* Ga3AlP2As2 (Pm), ε_biax = -1.6% in the (001) plane: LDA cell volume per atom 20 Å³/atom
* ZrTiSn2 (Pmn21), ε_biax = -2.25% in the (010) plane: LDA cell volume per atom 20 Å³/atom
* TiWCN (P3), at 10 gigapascals: PBE cell volume per atom 11 Å³/atom
* NiB (nickel monoboride) (Pm-3m): PBE cell volume per atom 8 Å³/atom [measured: NiB (Cmcm): volume = 8.02 Å³/atom (diffraction)]
* In2O3 (indium(III) oxide) (Pbca): r2SCAN+D3(BJ)-ATM cell volume per atom 12 Å³/atom [measured: In2O3 (R-3c): volume = 12.61 Å³/atom (diffraction)]
* GeHfO4 (Cmmm): PBE cell volume per atom 11 Å³/atom [measured: GeHfO4 (I41/a): volume = 10.34 Å³/atom (diffraction)]
* Cs2InBiBrCl5 (I4mm), ε_[001] = -1.5%, uniaxial: PET-OMat-S (machine-learned potential) cell volume per atom 39 Å³/atom
* Ti3W4 (Fmmm), ε_[001] = -0.8%, uniaxial: PBE cell volume per atom 16 Å³/atom